First-principles data

HfZrS2Se2 [Cm, monoclinic], +3% [010] uniaxial strain by HSE06+D3 => computed smallest direct gap 1.501 eV, strain energy per atom 7.794 meV atom⁻¹, uniaxial stress σ (positive in tension) 3.410 GPa
Ge5SnS5Te [P3m1] by HSE06 => computed smallest direct gap 1.136 eV
Rh2O3(II)-type gallium(III) oxide by DD-r²SCANH => computed smallest direct gap 5.576 eV [experiment: Ga2O3 (β, monoclinic, C2/m): smallest direct gap = 4.76 eV]
vanadium dioxyfluoride [Imma, orthorhombic] by HSE06 => computed smallest direct gap 1.418 eV
InAlN2 [R-3m] by PBEsol => computed smallest direct gap 2.260 eV [experiment: Al0.5In0.5N (alloy, wurtzite, P63mc): optical gap = 2.56 eV (film, sputtered on sapphire, degenerate n-type 10^20-10^21 cm-3, Burstein-Moss shifted)]
Cs2LaBiS4 [P2/m, monoclinic] by PBEsol => computed smallest direct gap 2.199 eV
CdAlSiN3 [P21], +3% biaxial strain in the (100) plane by HSEsol => computed smallest direct gap 3.877 eV, strain energy per atom 24.52 meV atom⁻¹, half-trace of the in-plane stress tensor (compression negative) 11.57 GPa
SrCaSn [F-43m] by PBEsol0 => computed smallest direct gap 1.708 eV, shear modulus (VRH average) 20.20 GPa, Hill Young's modulus E_H 49.93 GPa, elastic constant C11 66.25 GPa, elastic constant C12 14.14 GPa, elastic constant C44 17.02 GPa
scandium sesquisulfide [R-3c, rhombohedral] by LDA => computed smallest direct gap 1.480 eV [experiment: Sc2S3 (Fddd): band gap = 2.8 eV]
AgZn3InSe5 [P1] by HSE06 => computed smallest direct gap 1.741 eV
InAu2AsS4 [P1, triclinic], lattice fixed to that of InAu2AsSe4 by sX-LDA => computed smallest direct gap 1.983 eV
Al2AsP [C222] by PBEsol => computed smallest direct gap 1.342 eV
γ-GaSe [R3m], -1% uniaxial strain along [1-100] by HSE06+D3 => computed smallest direct gap 2.004 eV, strain energy per atom 0.448 meV atom⁻¹, uniaxial stress σ (positive in tension) -0.970 GPa [experiment: unstrained GaSe (R3m): band gap = 2.0 eV]
lithium cadmium borate [P-1, triclinic] by HSE06 => computed smallest direct gap 4.276 eV
calcium disulfide [I4/mcm, tetragonal] by HSE06 => computed smallest direct gap 3.093 eV
fergusonite LuNbO4 [C2/c] by optB86b-vdW => computed smallest direct gap 3.675 eV
Ba2TiPtO6 [Fm-3m, cubic], lattice fixed to that of Ba2ZrPtO6 by M05 => computed smallest direct gap 3.427 eV
LaGaSeS [Pm, monoclinic] by LC-ωPBE+SOC => computed smallest direct gap 5.887 eV
GaB3N3P [R3m] by r²SCAN => computed smallest direct gap 1.503 eV
Cd3Hg3Se5Te [P3m1, trigonal], (10-10) plane strained biaxially by -1.5%, remaining dimensions unchanged by HISS => computed smallest direct gap 0.325 eV, strain energy per atom 5.371 meV atom⁻¹, half-trace of the in-plane stress tensor (compression negative) -1.987 GPa
KCa2TaO5 [Immm, orthorhombic] by CAM-B3LYP => computed smallest direct gap 8.125 eV, shear modulus (VRH average) 62.99 GPa, Hill Young's modulus E_H 161.2 GPa, Poisson's ratio ν_H in the Hill approximation 0.280, polycrystalline longitudinal sound velocity 6.505 km/s, polycrystalline transverse sound velocity 3.597 km/s
InGa2Al2As5 [I-4m2, tetragonal] by r²SCAN+D3(BJ)-ATM+SOC => computed smallest direct gap 1.068 eV
SrInGeH [P3m1] by B3PW91 => computed smallest direct gap 1.503 eV
indium monoxide [I4/mmm, tetragonal] by GAM => computed smallest direct gap 0.340 eV
In5Al2As4P3 [R3m, rhombohedral], +6.75% shear, axes [1-100] and [0001] by PBEsol => computed smallest direct gap 0.216 eV
CsKSe [C2/m], on the lattice of CsTlSe by TPSSh => computed smallest direct gap 2.342 eV
palmierite-type strontium orthovanadate, biaxially strained by -2.4% in the (0001) plane by PBEsol => computed smallest direct gap 3.823 eV [experiment: unstrained Sr3V2O8 (R-3m): band gap = 3.45 eV (powder, 295 K, UV-visible diffuse reflectance)]
MgAs2O6 [P-31m, trigonal] by rMGGAC => computed smallest direct gap 4.755 eV
InAlO3 [R3m, rhombohedral], biaxially strained by -3.6% in the (11-20) plane by HSE06 => computed smallest direct gap 4.385 eV
InGa2N3 [P3m1] by LDA => computed smallest direct gap 0.550 eV
NaIrTe2 [R3m, rhombohedral] by PBEsol0 => computed smallest direct gap 2.119 eV
NaCa2AsO [P4/mmm] by B3PW91 => computed smallest direct gap 2.149 eV